First-principles data

1. hexagonal LaPd2In in No. 194: DFT (r2SCAN) ΔE_f -0.85 eV per atom
2. B2 RhGa: DFT (r2SCAN) ΔE_f -0.73 eV per atom; vs experiment: formation enthalpy -146 kJ/mol (give or take 0.024, by direct synthesis calorimetry)